C6H12CaN4O9S2 (P-1): calculated and measured properties

### Volume
| source | value | notes |
|---|---|---|
| r²SCAN+rVV10 | 9.64 Å³/atom | calculated |
| experiment | 10.04 Å³/atom | 298 K, diffraction |